Calculated properties

PET-MAD-S 1.6+D3(BJ) (machine-learned potential) predicts that Sb2STe2 (space group P3m1) (-1.2% biaxial strain in the (0001) plane) has a V/N of 29.3 Å³/atom. PBEsol gives Nb3W2 (space group Fmmm) (+1% biaxial strain in the (001) plane) a V/N of 16.8 Å³/atom. SevenNet-l3i5 (machine-learned potential) predicts that ZrAu2CaS4 (space group Pc) has a V/N of 23.7 Å³/atom. PBEsol predicts that Ga7P3Sb4 (space group R3m) has a V/N of 24.8 Å³/atom. PBEsol gives BaSrZrHfO6 (space group Pmmm) a V/N of 14.2 Å³/atom. PET-OMAD-S (machine-learned potential) predicts that Si8C7Ge (space group Pm) has a V/N of 11.4 Å³/atom. PBE+D3(BJ) gives SiO2 (space group P6222) (-2% biaxial strain in the (0001) plane) a V/N of 13.5 Å³/atom. Experiment gives unstrained SiO2 (P6222) a volume of 13.23 Å³/atom (diffraction). MACE-MPA-0 (machine-learned potential) gives Ni8CoFe3 (space group P2/m) a V/N of 11.2 Å³/atom.